We ran rev-vdW-DF2 on orthorhombic TaCl2I2 in #71 (+4.5% [010]/[100] shear strain) and found that its strain energy is 1.721 meV atom⁻¹ and its σ_shear is 0.372 GPa. When Li4RhH4 in I4/m is calculated with PET-OMat-S (machine-learned potential), the volume per atom is 8.8 Å³ per atom. As measured, it has a volume of 9.18 Å³/atom (diffraction). We ran PBE on trigonal zinc silicon nitride (ZnSiN2) in #156 (remark: without LO-TO splitting) and found that its highest optical phonon frequency at Γ is 986 1/cm. We ran PBE on orthorhombic AuCuIn in #63 ((001) plane strained biaxially by +2%) and found that its DOS near EF (about ±0.2 eV) is 0.281 states/eV per atom, its strain energy is 3.741 meV atom⁻¹ and its half-trace of the in-plane stress tensor (compression negative) is 1.795 GPa. When monoclinic MnZnS2 in #8 ((010) plane strained biaxially by +0.75%) is calculated with PBEsol, the volume per atom is 19.7 Å³ per atom. We ran PBEsol0 on tetragonal LiLaTi2O6 in #121 (3 GPa) and found that its calculated Eg^dir is 4.337 eV. When rhombohedral GeBiSbSe4 in #160 is calculated with rev-vdW-DF2, the volume per atom is 26.7 Å³ per atom. When rhombohedral NiAgCu4Al2 in #160 (uniaxial strain ∥ [11-20]: +1.6%) is calculated with EAM (force field), the volume per atom is 13.8 Å³ per atom. We ran PBE on cubic dipotassium monosulfide (K2S) in #225 and found that its wavenumber of the lowest-lying optical phonon at the Brillouin zone centre (negative if imaginary) is 123.5 1/cm, its orientationally averaged electronic relative permittivity εr,∞ is 3.100, its polarization-averaged long-wavelength refractive index is 1.761 and its refractive index difference ne − no is 0.000. When monoclinic Sn2OF2 in #12 (uniaxial strain ∥ [001]: -2.25%) is calculated with rev-vdW-DF2, the calculated band gap Eg is 2.44 eV. When monoclinic Pt5NiGe2Si2 in #8 ((001) biaxial strain, ε∥ = -3%, ε⊥ = 0) is calculated with PBEsol, the Fermi-level density of states is 0.336 states/eV per atom. We ran PBEsol on orthorhombic ferrous selenate (FeSeO4) in #63 (remark: not the ground state) and found that its volume per atom is 10.8 Å³ per atom. When a sheet of Ga4Te2SeS (+2.4% biaxial strain in its plane) is calculated with PET-OMat-S (machine-learned potential), the strain energy is 8.851 meV atom⁻¹ and the average in-plane stress σ2D (+ tensile, − compressive) is 1.669 N/m. When monoclinic Hg3Bi2S2Cl8 in #12 ((001) plane strained biaxially by -3%) is calculated with PBE0@PBE, the calculated Eg^dir is 5.028 eV. When unstrained Hg3Bi2S2Cl8 (C2/m) is measured, the band gap is 3.26 eV (optical measurement). We ran PBEsol on NiAs-type MoN in P63/mmc and found that its DOS near EF (about ±0.2 eV) is 0.464 states/eV per atom and its mean magnitude of the group velocity on the Fermi surface is 6.999 10⁵ m/s. We ran PBE on AlSb in Cmcm (-3% uniaxial strain along [010]) and found that its DOS near EF (about ±0.2 eV) is 0.364 states/eV per atom, its strain energy is 2.131 meV atom⁻¹ and its σ_uniaxial (tensile > 0) is -1.007 GPa. We ran PW91 on orthorhombic WNbO4 in #65 and found that its DOS near EF (about ±0.2 eV) is 0.503 states/eV per atom. When monoclinic Hf2ZrS6 in #12 is calculated with HSE06@PBE, the calculated band gap Eg is 1.67 eV. We ran r²SCAN on PtMo2ReS8 in P3m1 and found that its net magnetic moment μ is 0.05 Bohr magnetons per atom. We ran HSE06@PBE on monoclinic In2GaAl3P6 in #8 (uniaxial strain ∥ [010]: -1%) and found that its calculated band gap Eg is 2.02 eV. We ran PBEsol on β-trisilicon tetranitride (6 GPa) and found that its volume per atom is 10.2 Å³ per atom. In experiments on Si3N4 (P63/m) at ambient pressure, the volume is 10.39 Å³/atom (150 K, diffraction). We ran RPBE on tetragonal ZrTi2N2O in #107 ((100) plane strained biaxially by +1%) and found that its volume per atom is 11.1 Å³ per atom. When Ag2Cu2PF in P4mm (at 10 GPa) is calculated with PBE, the calculated band gap Eg is 0.00 eV. We ran r²SCAN+rVV10 on orthorhombic ZrTiN2Cl2 in #25 (remark: doubtful) and found that its CBM effective mass is 0.55 m₀. We ran PBEsol on trigonal Cs2NaI3 in #164 and found that its CBM effective mass is 0.32 m₀. When trigonal Ba2SbI in #156 is calculated with PBE, the E_form is -1.42 eV/atom. We ran WC on trigonal GdMn2Sb2 in #164 (6 GPa) and found that its Fermi-level density of states is 0.680 states/eV per atom, its degree of spin polarisation around EF is -16.52 % and its maximum site-projected spin moment is 6.943 Bohr magnetons. When rhombohedral HfSiC2 in #160 ((0001) plane strained biaxially by -1%) is calculated with PBEsol, the strain energy is 2.867 meV atom⁻¹ and the half-trace of the in-plane stress tensor (compression negative) is -3.551 GPa. We ran MACE-MPA-0 (machine-learned potential) on orthorhombic FeCo7 in #69 ((010) plane strained biaxially by -2%) and found that its volume per atom is 10.9 Å³ per atom. We ran r²SCAN on cubic CSiO4 in #216 and found that its CBM effective mass is 0.64 m₀. We ran GFN1-xTB (tight binding) on 3R-moly disulfide (remark: doubtful: it relaxed to a cell whose proportions differ from the given one's by over 8%) and found that its volume per atom is 17.8 Å³ per atom. Experimentally, it has a volume of 17.61 Å³/atom (diffraction). We ran PBEsol on trigonal Si2CGe in #156 ((0001) plane strained biaxially by -0.5%) and found that its unit-cell parameter a is 3.426 Å, its unit-cell parameter c is 17.69 Å, its ρ is 3.900 g cm⁻³, its average nearest-neighbor distance is 2.048 Å, its shortest Ge–X distance (X in the first shell) is 2.261 Å and its d_max from Ge to its first coordination shell is 2.383 Å.